First-principles data

## Mg2SSe in P4/mmm, ε_[110] = -0.75%, uniaxial
PBEsol results
remark: without LO-TO splitting
ω_max(Γ): 262 1/cm

## Y3C2Br in P-3m1, (0001)-plane biaxial strain: +1.5%, cell clamped out of plane
PET-OMat-S (machine-learned potential) results
remark: without LO-TO splitting
ω_max(Γ): 498 1/cm

## Se (selenium) in P3_121, +2% biaxial strain parallel to (0001)
PBE+D3(BJ) results
remark: without LO-TO splitting
ω_max(Γ): 207 1/cm
observed: unstrained Se (trigonal, P3121): highest zone-centre phonon 237 cm⁻¹ (A1 mode, Raman scattering)

## gray arsenic
PBE results
remark: without LO-TO splitting
ω_max(Γ): 243 1/cm
observed: highest zone-centre phonon 256 cm⁻¹ (at room temperature, by Raman spectroscopy, on a single crystal)

## HfTiO4 (hafnium titanate) in I-4m2, under 10 GPa pressure
SevenNet-0 (machine-learned potential) results
remark: without LO-TO splitting
ω_max(Γ): 676 1/cm

## LaRhSi3 in I4mm
PET-MAD-S 1.6 (machine-learned potential) results
remark: without LO-TO splitting
ω_max(Γ): 339 1/cm

## HfSSe, 2D sheet, in-plane strain: +0.8%, biaxial
PBE results
remark: without LO-TO splitting
ω_max(Γ): 300 1/cm

## CaGaGeH in P3m1, +1% biaxial strain in the (0001) plane
LDA results
remark: without LO-TO splitting
ω_max(Γ): 1237 1/cm